Calculated properties

Measurements on CrCl3 (P3212) find a volume of 22.60 Å³/atom (diffraction). rhombohedral CrCl3 was studied in rVV10, where its volume equals 22.3 Å³/atom.

SnGe2Si7C2 in Cm was studied in GFN1-xTB (tight binding), where its volume equals 18.6 Å³/atom.

Ta4NbMoC6 in Cm was studied in PET-MAD-S 1.6 (machine-learned potential), where its volume equals 11.0 Å³/atom.

Experiment gives SrSnO3 (Pnma) a volume of 13.13 Å³/atom (diffraction). Within MACE-MPA-0+D3(BJ) (machine-learned potential), SrSnO3 in Imma is found to have a volume of 13.5 Å³/atom.

3R-MoSSe in R3m was studied in MACE-MPA-0+D3(BJ) (machine-learned potential), where its volume equals 18.6 Å³/atom.

Experiment gives SiSe2 (Ibam) a volume of 28.28 Å³/atom (diffraction). Within PBE+D3, SiSe2 in Ibam is found to have a volume of 27.9 Å³/atom.

Within PBE, chalcopyrite ZnSiAs2 in I-42d is found to have a volume of 22.2 Å³/atom.

Measurements on SiP2 (Pa-3) find a volume of 15.36 Å³/atom (diffraction). Within PBE+D3(BJ), orthorhombic SiP2 in Pbam is found to have a volume of 18.9 Å³/atom.

WGeSi in C2/m was studied in PBE, where its volume equals 14.6 Å³/atom.

CaMgO4 in P21/c was studied in PBEsol, where its volume equals 11.1 Å³/atom.

CoIrNi2Si4 in P2_1/m was studied in GFN1-xTB (tight binding) (remark: doubtful: it relaxed to a cell whose proportions differ from the given one's by over 8%), where its volume equals 13.8 Å³/atom.

Within PET-MAD-S 1.6 (machine-learned potential), Na2ZnHgH6 in Fm-3m is found to have a volume of 11.0 Å³/atom.

Ba4TeS3 in Pm-3m was studied in PBEsol, where its volume equals 34.5 Å³/atom.

Zr2TiGeO8 in Pmmm was studied in WC, where its volume equals 11.4 Å³/atom.

Within MEAM (force field), MgAl7 in R-3m is found to have a volume of 17.3 Å³/atom.

ZnHgSTe in R3m was studied in r2SCAN, where its volume equals 27.2 Å³/atom.